Simulation summary

tetragonal YSc2InP4 (I4/mmm) by PET-MAD-S 1.6 (machine-learned potential) => polycrystalline shear modulus in the Voigt-Reuss-Hill approximation 48.23 GPa, Young's modulus (Voigt–Reuss–Hill average) 122.9 GPa, elastic modulus C11 199.7 GPa, elastic modulus C12 35.50 GPa, elastic modulus C13 42.30 GPa, elastic modulus C33 178.7 GPa
orthorhombic ordered Mg0.5Zn0.5O (Pmn2_1) by PET-MAD-S 1.6 (machine-learned potential) => polycrystalline shear modulus in the Voigt-Reuss-Hill approximation 37.80 GPa, Young's modulus (Voigt–Reuss–Hill average) 102.8 GPa
RbPF6 (R-3) by DFT (PBEsol) => polycrystalline shear modulus in the Voigt-Reuss-Hill approximation 6.76 GPa, Young's modulus (Voigt–Reuss–Hill average) 17.30 GPa, elastic modulus C11 22.35 GPa, elastic modulus C12 6.56 GPa, elastic modulus C13 6.87 GPa
cubic perovskite PbZrO3 by vdW-DF => polycrystalline shear modulus in the Voigt-Reuss-Hill approximation 76.05 GPa, Young's modulus (Voigt–Reuss–Hill average) 194.5 GPa, elastic modulus C11 275.0 GPa, elastic modulus C12 82.21 GPa, elastic modulus C44 64.87 GPa; vs measured: C11 = 180 GPa (cubic perovskite, single crystal, paraelectric phase, just above Tc, slightly clamped, Brillouin light scattering), C44 = 62.6 GPa (cubic perovskite, single crystal, paraelectric phase, close to the antiferroelectric transition temperature, Brillouin light scattering)
tetragonal Mn5PtNi4 (P4/mmm) by SevenNet-0 (machine-learned potential) => polycrystalline shear modulus in the Voigt-Reuss-Hill approximation 27.99 GPa, Young's modulus (Voigt–Reuss–Hill average) 79.32 GPa, elastic modulus C11 172.3 GPa, elastic modulus C12 144.9 GPa, elastic modulus C13 158.5 GPa, elastic modulus C33 178.1 GPa
orthorhombic BAl5As6 (Pmm2) by GFN1-xTB (tight binding) => polycrystalline shear modulus in the Voigt-Reuss-Hill approximation 31.98 GPa, Young's modulus (Voigt–Reuss–Hill average) 84.09 GPa, polycrystalline Poisson's ratio ν (Hill average) 0.315, Vickers hardness H_V from an empirical formula 4.829 GPa, longitudinal wave velocity of the polycrystalline aggregate 5.366 km s⁻¹, polycrystalline transverse sound velocity 2.791 km s⁻¹
Ba2LuNbO6 (Fm-3m) by DFT (PBE) => polycrystalline shear modulus in the Voigt-Reuss-Hill approximation 87.62 GPa, Young's modulus (Voigt–Reuss–Hill average) 218.0 GPa, elastic modulus C11 277.5 GPa, elastic modulus C12 74.36 GPa, elastic modulus C44 79.37 GPa
cubic PbTiO3 (Pm-3m), external pressure of 20 GPa by CHGNet 0.3.0 (machine-learned potential) => polycrystalline shear modulus in the Voigt-Reuss-Hill approximation 84.75 GPa, Young's modulus (Voigt–Reuss–Hill average) 229.0 GPa, elastic modulus C11 393.5 GPa, elastic modulus C12 187.8 GPa, elastic modulus C44 74.46 GPa, polycrystalline Poisson's ratio ν (Hill average) 0.351; vs measured: PbTiO3 (P4mm) at ambient pressure: Young's modulus = 81 GPa (298 K); PbTiO3 (cubic paraelectric, Pm-3m) at ambient pressure: C11 = 234 GPa (783 K), C44 = 62 GPa (783 K); PbTiO3 (perovskite, P4mm) at ambient pressure: Poisson's ratio = 0.2 (ceramic, approximate)
cubic ordered Cd0.25Zn0.75Se (P-43m) by r2SCAN+D3(BJ) => polycrystalline shear modulus in the Voigt-Reuss-Hill approximation 24.67 GPa, Young's modulus (Voigt–Reuss–Hill average) 65.56 GPa, elastic modulus C11 84.05 GPa, elastic modulus C12 53.82 GPa, elastic modulus C44 34.24 GPa
monoclinic Zr2WHfSi4 (Pm) by SevenNet-0 (machine-learned potential) => polycrystalline shear modulus in the Voigt-Reuss-Hill approximation 50.88 GPa, Young's modulus (Voigt–Reuss–Hill average) 137.9 GPa, polycrystalline Poisson's ratio ν (Hill average) 0.355, longitudinal wave velocity of the polycrystalline aggregate 5.277 km s⁻¹, polycrystalline transverse sound velocity 2.500 km s⁻¹, θ_D^el 327.3 K
rhombohedral Sc2MgO4 (R3m) by rigid-ion Morse (force field) => polycrystalline shear modulus in the Voigt-Reuss-Hill approximation 52.11 GPa, Young's modulus (Voigt–Reuss–Hill average) 141.2 GPa, elastic modulus C11 264.7 GPa, elastic modulus C12 197.7 GPa, elastic modulus C13 86.15 GPa, elastic modulus C33 226.1 GPa
tetragonal Sr2ZrSnO6 (P4/m) by MACE-MPA-0 (machine-learned potential) => polycrystalline shear modulus in the Voigt-Reuss-Hill approximation 83.43 GPa, Young's modulus (Voigt–Reuss–Hill average) 208.8 GPa, elastic modulus C11 225.1 GPa, elastic modulus C12 88.50 GPa, elastic modulus C13 86.89 GPa, elastic modulus C33 292.8 GPa
monoclinic ordered Hf0.5Zr0.5S2 (P2_1/m) by SevenNet-l3i5 (machine-learned potential) => polycrystalline shear modulus in the Voigt-Reuss-Hill approximation 35.79 GPa, Young's modulus (Voigt–Reuss–Hill average) 92.11 GPa, polycrystalline Poisson's ratio ν (Hill average) 0.287, longitudinal wave velocity of the polycrystalline aggregate 4.702 km s⁻¹, polycrystalline transverse sound velocity 2.571 km s⁻¹, θ_D^el 312.7 K
cubic AlN (Fm-3m) by DFT (PBE) => polycrystalline shear modulus in the Voigt-Reuss-Hill approximation 213.6 GPa, Young's modulus (Voigt–Reuss–Hill average) 499.1 GPa, elastic modulus C11 419.8 GPa, elastic modulus C12 166.2 GPa, elastic modulus C44 303.0 GPa; vs measured: AlN (P63mc): shear modulus = 128 GPa (isotropic average); AlN (hexagonal, P63mc): Young's modulus = 350 GPa (ceramic, approximate)
monoclinic YGaO3 (C2/m) by MACE-MPA-0 (machine-learned potential) => polycrystalline shear modulus in the Voigt-Reuss-Hill approximation 52.65 GPa, Young's modulus (Voigt–Reuss–Hill average) 138.6 GPa, polycrystalline Poisson's ratio ν (Hill average) 0.316, longitudinal wave velocity of the polycrystalline aggregate 6.306 km s⁻¹, polycrystalline transverse sound velocity 3.268 km s⁻¹, θ_D^el 452.7 K
cubic Th (Fm-3m), initial structure: I4/mmm by SevenNet-l3i5 (machine-learned potential) => polycrystalline shear modulus in the Voigt-Reuss-Hill approximation 20.68 GPa, Young's modulus (Voigt–Reuss–Hill average) 55.37 GPa, elastic modulus C11 82.12 GPa, elastic modulus C12 44.90 GPa, elastic modulus C44 22.18 GPa, structural energy difference ΔE relative to the fcc phase 0.00 meV/atom; vs measured: shear modulus = 28 GPa (298 K, low reliability), Young's modulus = 78.45 GPa, C11 = 75.3 GPa (cubic, single crystal, 300 K), C12 = 48.9 GPa (cubic, single crystal, 300 K), C44 = 49.6 GPa (single crystal, 200 K)
tetragonal FePtNi2 (P4mm) by EAM (force field) => polycrystalline shear modulus in the Voigt-Reuss-Hill approximation 50.36 GPa, Young's modulus (Voigt–Reuss–Hill average) 137.8 GPa, elastic modulus C11 262.1 GPa, elastic modulus C12 119.6 GPa, elastic modulus C13 164.5 GPa, elastic modulus C33 172.1 GPa
zinc-blende HgTe by MACE-MPA-0 (machine-learned potential) => polycrystalline shear modulus in the Voigt-Reuss-Hill approximation 14.54 GPa, Young's modulus (Voigt–Reuss–Hill average) 38.69 GPa, elastic modulus C11 49.33 GPa, elastic modulus C12 32.47 GPa, elastic modulus C44 20.94 GPa, polycrystalline Poisson's ratio ν (Hill average) 0.331; vs measured: shear modulus = 14.7 GPa, Young's modulus = 39.4 GPa (290 K, Hill average from single-crystal stiffnesses), C11 = 54.1 GPa (300 K), C12 = 38.1 GPa (zincblende, 290 K), C44 = 21.2 GPa (300 K), Poisson's ratio = 0.344 (isotropic average of measured elastic constants)
tetragonal CaSrAl7Ge (P4mm) by PET-OMat-S (machine-learned potential) => polycrystalline shear modulus in the Voigt-Reuss-Hill approximation 17.22 GPa, Young's modulus (Voigt–Reuss–Hill average) 46.80 GPa, elastic modulus C11 75.62 GPa, elastic modulus C12 37.79 GPa, elastic modulus C13 43.82 GPa, elastic modulus C33 104.1 GPa
tetragonal SrAl2HfO6 (P4/mmm) by SevenNet-l3i5 (machine-learned potential) => polycrystalline shear modulus in the Voigt-Reuss-Hill approximation 115.2 GPa, Young's modulus (Voigt–Reuss–Hill average) 286.9 GPa, elastic modulus C11 311.6 GPa, elastic modulus C12 146.5 GPa, elastic modulus C13 106.2 GPa, elastic modulus C33 352.0 GPa
vacancy-ordered double perovskite Cs2PbCl6 by DFT-LDA => polycrystalline shear modulus in the Voigt-Reuss-Hill approximation 9.82 GPa, Young's modulus (Voigt–Reuss–Hill average) 25.26 GPa, elastic modulus C11 28.67 GPa, elastic modulus C12 15.16 GPa, elastic modulus C44 12.62 GPa
GeSi3O8 (P2/m) by rigid-ion Morse (force field) => polycrystalline shear modulus in the Voigt-Reuss-Hill approximation 145.5 GPa, Young's modulus (Voigt–Reuss–Hill average) 375.4 GPa, polycrystalline Poisson's ratio ν (Hill average) 0.290, longitudinal wave velocity of the polycrystalline aggregate 10.37 km s⁻¹, polycrystalline transverse sound velocity 5.636 km s⁻¹, θ_D^el 913.4 K
face-centered cubic Li by MEAM (force field) => polycrystalline shear modulus in the Voigt-Reuss-Hill approximation 5.62 GPa, Young's modulus (Voigt–Reuss–Hill average) 14.75 GPa, elastic modulus C11 16.25 GPa, elastic modulus C12 11.41 GPa, elastic modulus C44 9.78 GPa, polycrystalline Poisson's ratio ν (Hill average) 0.311; vs measured: Li (bcc, Im-3m): Young's modulus = 11.5 GPa, Poisson's ratio = 0.362 (298 K, annealed); Li (β (bcc, A2), Im-3m): shear modulus = 4.2 GPa
cubic TiSiO4 (F-43m), same cell size and shape as ZrSiO4 by MACE-MPA-0 (machine-learned potential) => polycrystalline shear modulus in the Voigt-Reuss-Hill approximation 29.40 GPa, Young's modulus (Voigt–Reuss–Hill average) 74.97 GPa, elastic modulus C11 84.06 GPa, elastic modulus C12 41.27 GPa, elastic modulus C44 36.37 GPa, polycrystalline Poisson's ratio ν (Hill average) 0.275